Compound & Space group & Case & lab value & Method & Result \\
\hline
tin(II) oxide & - & two-dimensional (2D) nanosheet & - & PBE & computed smallest valence-to-conduction band gap at the same k-point 3.291 eV \\
W$_{6}$ZnSiSe$_{6}$ & P-6, #174 & - & - & WC & ΔE$_{f}$ 0.0 eV atom⁻¹ \\
Cr3Si-type Mo$_{3}$Pt & - & - & - & SCAN & N(E) within ~0.2 eV of E$_{F}$ 0.958 states/eV per atom \\
CuAlO2 & I-42d & +1.6% biaxial strain in the (001) plane & - & PBEsol & ε$_{zz}$ (z normal to the (001) plane) -2.088 % \\
ordered Mg$_{0.5}$Zn$_{0.5}$O & P3m1, #156 & - & - & PBE & V/N 12 Å³/atom \\
zinc(II) sulfide & P3m1, #156 & -3% biaxial strain in the (0001) plane & unstrained ZnS (4-layer polytype, P63mc): volume = 19.81 Å³/atom (diffraction) & Stillinger-Weber (force field) & V/N 19 Å³/atom \\
lanthanum copper oxyselenide & P4/nmm, #129 & -1.5% biaxial strain in the (110) plane & LaCuOSe (P4/nmm): hole mass = 1.6 m_e (1.7e+21 carriers per cm³, 298 K, Mg-doped, degenerate p-type, epitaxial film, free-carrier absorption) & PBEsol & hole effective mass (harmonic mean over directions) 0.552 m0; strain-induced change in total energy 3.721 meV/atom; average in-plane normal stress (+ tensile, − compressive) -2.224 GPa \\
In$_{3}$PAsBi & Pm, #6 & -0.8% biaxial strain in the (001) plane & - & SevenNet-0 (machine-learned potential) & V/N 32 Å³/atom \\